LDA gives InGa3BAs5 in R3m a N(E) within ~0.2 eV of EF of 0.028 states/eV per atom.
HSE06 predicts that intermetallic AgRuAu2 in I-4m2 has a bulk modulus B of 140 GPa.
LDA gives Mg2AgInSe4 (magnesium silver indium selenide) in I-42m an average volume per atom of 25.9 Å^3/atom.
PBEsol gives GeIn2S2Te2 in R3m (on the lattice of SnIn2S2Te2) a N(E) within ~0.2 eV of EF of 0.291 states/eV per atom.
r²SCAN+SOC predicts that NbRuMo in P3m1 has an average volume per atom of 15.7 Å^3/atom.
r2SCAN predicts that YCr2Ga2C (yttrium chromium gallium carbide) in P4/mmm has a N(E) within ~0.2 eV of EF of 0.272 states/eV per atom, a spin polarisation near the Fermi level of 9.17 % and a max. atomic spin moment ms of 1.809 μ_B.
TPSS gives Hf2VAu in P4/mmm a N(E) within ~0.2 eV of EF of 1.106 states/eV per atom and an average band velocity magnitude at EF of 3.142 10⁵ m/s.
rev-vdW-DF2 predicts that Li2CaI4 (lithium calcium iodide) in C2/m has a hole conductivity effective mass (directional harmonic mean) of 0.773 m0.
LDA predicts that AgInSe2 (silver indium selenide) in R-3m (-0.75% uniaxial strain along [1-100]) has an average volume per atom of 21.2 Å^3/atom. Measurements on unstrained AgInSe2 (I-42d) find a volume of 27.27 Å³/atom (diffraction).
HSE12 gives intermetallic Ti3RuCoCu in P4mm an average volume per atom of 13.8 Å^3/atom.
r2SCAN gives ZnCd3Se3Te in Pm (-0.8% biaxial strain in the (010) plane) an average volume per atom of 28.5 Å^3/atom.
AM05 predicts that MgCu2WO6 (magnesium copper tungsten oxide) in R3 has a calculated energy band gap of 0.00 eV.
r²SCAN+D3(BJ)-ATM gives Sr4N2HCl in R-3m an electron effective mass of 0.81 m0.
GAM predicts that Sr2AuSb (strontium gold antimonide) in P4/mmm has an average volume per atom of 33.0 Å^3/atom.
HSE06 gives AuAgAl2 in P4/mmm (remark: doubtful) an average band velocity magnitude at EF of 10.95 10⁵ m/s.
rVV10 gives Mn3MoS8 (manganese molybdenum sulfide) in R-3m (remark: doubtful) an elastic stiffness coefficient c13 of 15.81 GPa, an elastic stiffness coefficient c33 of 47.55 GPa, an elastic stiffness coefficient c44 of 6.03 GPa, a maximum zone-centre vibrational frequency of the computational cell of 352.3 cm⁻¹, a max. atomic spin moment ms of 2.537 μ_B and a Poisson's ratio (Hill) of 0.291.
rVV10 gives MgVI4 in P2/m a magnetic moment of 0.50 μB/atom.
PBEsol predicts that MnFe2Si in Fm-3m (+1.2% shear strain between [110] and [001]) has a calculated energy band gap of 0.00 eV.
LDA gives PbO2 (lead oxide) in Pnnm (at 3 GPa) an average volume per atom of 13.4 Å^3/atom. As measured, PbO2 (P42/mnm) at ambient pressure has a volume of 13.88 Å³/atom (diffraction).
r2SCAN gives PtMo3GeSi3 in P4mm (on the lattice of Ru3PtGeSi3) a mean distance to the closest neighbouring atom of 2.549 angstrom and an average distance from the Mo site to its 14 nearest neighbors of 2.743 angstrom.
LDA predicts that ScRuNiAl in F-43m has a lowest ω_opt(Γ) (< 0 if imaginary) of 199.6 cm⁻¹.
PBEsol gives Hg3K3Rb3Te2Se in Imm2 (remark: doubtful) a hole conductivity effective mass (directional harmonic mean) of 0.604 m0.
MS1 predicts that Heusler TiCo2Sn in Fm-3m has an average volume per atom of 13.9 Å^3/atom. Experimentally, it has a volume of 13.91 Å³/atom (diffraction).
PET-OMAD-S (machine-learned potential) predicts that Hg2Sn2Bi3As in C2 has a θD^el of 110.9 K.